Calculated properties

DFT (r2SCAN) run on Al₂CuSc in P4/mmm, #123 finished: lattice parameter a = 3.997 angstrom, cell parameter along the c axis = 4.038 angstrom, density = 4.181 g/cm³, average nearest-neighbor distance = 2.827 angstrom
DFT (r2SCAN) run on 8H-silicon carbide, under 2 GPa pressure finished: lattice parameter a = 3.070 angstrom, cell parameter along the c axis = 20.08 angstrom, density = 3.250 g/cm³, average nearest-neighbor distance = 1.880 angstrom, minimum first-shell coordination distance d_min of Si = 1.879 angstrom, distance from silicon to the furthest atom in its first coordination sphere = 1.888 angstrom [expt.: SiC (8H, P63mc) at ambient pressure: a = 3.079, c = 20.147 Å; SiC (hexagonal, P63mc) at ambient pressure: density = 3.21 g/cm³ (293 K)]
DFT (r2SCAN) run on SnInMg₆ in P6̄m2, #187 finished: lattice parameter a = 6.277 angstrom, cell parameter along the c axis = 5.204 angstrom, density = 3.547 g/cm³, average nearest-neighbor distance = 3.132 angstrom
DFT (r2SCAN) run on AgNi₃Ru₂ in P4/mmm, #123 finished: lattice parameter a = 2.621 angstrom, cell parameter along the c axis = 11.01 angstrom, density = 10.67 g/cm³, average nearest-neighbor distance = 2.542 angstrom
DFT (r2SCAN) run on In4Ni4BiSb3 in P-43m finished: lattice parameter a = 6.262 angstrom, density = 8.578 g/cm³, average nearest-neighbor distance = 2.689 angstrom
DFT (r2SCAN) run on ZnZr₃Hf₂ in P4/mmm, #123 finished: lattice parameter a = 3.216 angstrom, cell parameter along the c axis = 12.49 angstrom, density = 8.943 g/cm³, average nearest-neighbor distance = 3.039 angstrom
DFT (r2SCAN) run on NiFe₂Si in Imm2, #44 finished: lattice parameter a = 3.977 angstrom, b-axis length = 3.977 angstrom, cell parameter along the c axis = 5.622 angstrom, density = 7.412 g/cm³, average nearest-neighbor distance = 2.435 angstrom, Si–neighbour distance averaged over the 8 closest atoms = 2.435 angstrom
DFT (PBEsol) run on SrZn2P2 in P-3m1, at 3 GPa finished: lattice parameter a = 3.999 angstrom, cell parameter along the c axis = 6.920 angstrom, density = 4.856 g/cm³, average nearest-neighbor distance = 2.521 angstrom, minimum first-shell coordination distance d_min of Zn = 2.405 angstrom, distance from zinc to the furthest atom in its first coordination sphere = 2.475 angstrom [expt.: SrZn2P2 (P-3m1) at ambient pressure: a = 4.1 Å (powder, Guinier X-ray diffraction)]
DFT (r2SCAN) run on Ta2TiSi2C5 in P3m1 finished: lattice parameter a = 3.238 angstrom, cell parameter along the c axis = 13.62 angstrom, density = 7.059 g/cm³, average nearest-neighbor distance = 1.977 angstrom, minimum first-shell coordination distance d_min of Ti = 1.992 angstrom, distance from titanium to the furthest atom in its first coordination sphere = 2.105 angstrom
DFT (r2SCAN) run on distrontium germanide in Fm3̄m, #225, -0.5% uniaxial deformation along [111] finished: lattice parameter a = 7.643 angstrom, density = 3.688 g/cm³, average nearest-neighbor distance = 3.298 angstrom, minimum first-shell coordination distance d_min of Ge = 3.298 angstrom, distance from germanium to the furthest atom in its first coordination sphere = 3.313 angstrom, mean ε_trans = 0.141 %
rev-vdW-DF2 run on rhombohedral molybdenum disulfide, +3% uniaxial deformation along [112̄0] finished: lattice parameter a = 3.177 angstrom, cell parameter along the c axis = 18.32 angstrom, density = 4.891 g/cm³, average nearest-neighbor distance = 2.401 angstrom, minimum first-shell coordination distance d_min of Mo = 2.401 angstrom, distance from molybdenum to the furthest atom in its first coordination sphere = 2.427 angstrom [expt.: unstrained MoS2 (3R, R3m): density = 5.0098 g/cm³ (single crystal); unstrained MoS2 (rhombohedral, R3m): a = 3.16, c = 18.45 Å]
DFT (r2SCAN) run on Ir₂LaB₂N in I4/mmm, #139 finished: lattice parameter a = 3.896 angstrom, cell parameter along the c axis = 10.12 angstrom, density = 12.09 g/cm³, average nearest-neighbor distance = 1.936 angstrom
r2SCAN+D3(BJ) run on AgAuS2 in C2/m, -1% uniaxial strain along [100] finished: lattice parameter a = 7.450 angstrom, b-axis length = 3.523 angstrom, cell parameter along the c axis = 6.637 angstrom, density = 7.697 g/cm³, average nearest-neighbor distance = 2.394 angstrom, minimum first-shell coordination distance d_min of Ag = 2.446 angstrom
DFT (r2SCAN) run on CdCa₅ in P4/mmm, #123 finished: lattice parameter a = 3.916 angstrom, cell parameter along the c axis = 14.87 angstrom, density = 2.278 g/cm³, average nearest-neighbor distance = 3.613 angstrom, Cd–neighbour distance averaged over the 8 closest atoms = 3.310 angstrom
DFT (PBEsol) run on Ga₂MgTe₄ in I4̄, #82 finished: lattice parameter a = 6.119 angstrom, cell parameter along the c axis = 11.75 angstrom, density = 5.088 g/cm³, average nearest-neighbor distance = 2.655 angstrom, Te–neighbour distance averaged over the 3 closest atoms = 2.689 angstrom
DFT (r2SCAN) run on CaTiPt2Sn in I-4m2 finished: lattice parameter a = 4.198 angstrom, cell parameter along the c axis = 11.72 angstrom, density = 9.593 g/cm³, average nearest-neighbor distance = 2.743 angstrom